{"compound": "antimony trisulfide (Sb2S3)", "space_group": "R-3m, no. 166", "system": "+1% equibiaxial strain in (0001)", "method": "mBJ", "computed bandgap [eV]": 0.64, "expt.": "unstrained Sb2S3 (Pnma): band gap = 1.62 eV"}
{"compound": "As2B5P3", "space_group": "R3m, no. 160", "system": "+3% axial strain along [0001] at fixed cross-section", "method": "DFT-PBEsol", "computed bandgap [eV]": 0.85}
{"compound": "CdSe5Zn4", "space_group": "I-4m2, no. 119", "system": "+2.4% equibiaxial strain in (001)", "method": "HSEsol", "computed bandgap [eV]": 1.73, "expt.": "Cd0.2Zn0.8Se (alloy, zincblende, F-43m): band gap = 2.37 eV (film, 300 K, spectroscopic ellipsometry)"}
{"compound": "Be4HgSSe4", "space_group": "Imm2, no. 44", "method": "r2SCANh", "computed bandgap [eV]": 2.65}
{"compound": "Al2InO6Sc", "space_group": "P21/c, no. 14", "system": "+1% equibiaxial strain in (001)", "method": "hybrid DFT (HSE06)", "computed bandgap [eV]": 3.33}
{"compound": "L10 AuCu", "space_group": "P4/mmm", "system": "-0.5% biaxial strain in the (001) plane", "method": "DFT-PBEsol", "computed bandgap [eV]": 0.00}
{"compound": "BeS5Zn4", "space_group": "I-4m2, no. 119", "system": "in the BeZn4Se5 lattice", "method": "LAK", "computed bandgap [eV]": 2.63}
{"compound": "Al2CoNi", "space_group": "P4/mmm, no. 123", "system": "under biaxial strain of +2.4% in the (100) plane, other dimensions fixed", "method": "DFT-PBEsol", "computed bandgap [eV]": 0.00}